Computed values

PET-MAD-S 1.6 (machine-learned potential) predicts that hexagonal lanthanum sesquioxide has an incompressibility of 113 GPa. When it is measured, the bulk modulus is 102 GPa (powder, high-pressure X-ray diffraction).
HSE06 gives hexagonal barium iridium trioxide (BaIrO<sub>3</sub>) (P6<sub>3</sub>mc, hexagonal) a theoretical VBM–CBM gap of 0.0 eV. Experiment gives BaIrO3 (9R, C2/m) an optical gap of 0.15 eV (single crystal, approximate, gap opening below the 180 K magnetic transition).
SevenNet-l3i5 (machine-learned potential) gives indium substituting for hafnium (site 1 of 3) in monoclinic SnHf<sub>3</sub>O<sub>8</sub> (P2, monoclinic) (on 1 of 6 sublattice sites) an energy of substitution of 7.4 eV.
PBEsol predicts that nickel substituting for aluminum (6-fold site) in monoclinic Al<sub>2</sub>CaSiO<sub>6</sub> (Cc, monoclinic) (on 1 of 8 sublattice sites) has a theoretical maximum gap around the Fermi energy of 2.693 eV and a theoretical HOMO-LUMO gap of 0.864 eV.
r2SCAN gives tetragonal AlCuNb(110) (I4mm, tetragonal) (t<sub>film</sub> = 8.1 Å) an average nearest-neighbor distance of 2.543 Å, a z<sub>max</sub> − z<sub>min</sub> of the slab's atomic positions of 6.299 Å and a minimum atomic pair distance r<sub>min</sub> of 2.436 Å.
HSE12s gives the (100) surface of MnFe7 (Cmmm) (5.6 Å film) a net magnetic moment μ of 3.2 μB per atom.
MACE-MPA-0 (machine-learned potential) gives C15 Co<sub>2</sub>La a highest phonon frequency at q = 0 for the cell used in the calculation of 165.7 1/cm.
optPBE-vdW gives cadmium substituting for magnesium in rhombohedral Zn<sub>3</sub>AuMg<sub>2</sub> (R-3m, rhombohedral) (on 1 of 8 sublattice sites) (remark: doubtful: it includes the strain energy of another functional's geometry) an energy of substitution of 0.5 eV.
HSE06 predicts that tetragonal ZnRu<sub>2</sub>W(110) (P4/mmm, tetragonal) (t<sub>film</sub> = 4.3 Å) has a near-Fermi-level density of states (DOS, window half-width ≈ 0.2 eV) of 0.592 states/eV per atom.
HSE12 predicts that the neutral bismuth vacancy (5-fold site) in a sheet of dibismuth tritelluride (Bi<sub>2</sub>Te<sub>3</sub>) (supercell size: 30 atoms) has an electron affinity (EA) of 3.9 eV.
TASK predicts that the neutral oxygen vacancy (site 1 of 3) in a sheet of arsenious oxide (As<sub>2</sub>O<sub>3</sub>) (supercell size: 20 atoms) has an electron affinity (EA) of 1.6 eV.
PBEsol gives neutral interstitial hydrogen in orthorhombic ordered Sn<sub>0.25</sub>Si<sub>0.25</sub>Ge<sub>0.5</sub> (Amm2, orthorhombic) (32-atom supercell, referenced to the pure elements) a formation energy of 1.0 eV.